Experimentally, Fe2P (P-62m) has a volume of 11.46 Å³/atom (diffraction).
Q: What does DFT-r2SCAN give for hexagonal Fe₂P?
A: The atomic volume is 10.9 Å³ per atom.

In experiments on RuP2 (Pnnm), a = 5.117, b = 5.891, c = 2.871 Å (diffraction, on the paper's own axes).
Task: estimate the AM05 result for marcasite-type RuP2 (Pnnm).
Answer: unit-cell parameter a 5.097 Å, b-axis length 5.858 Å and c-axis lattice parameter 2.850 Å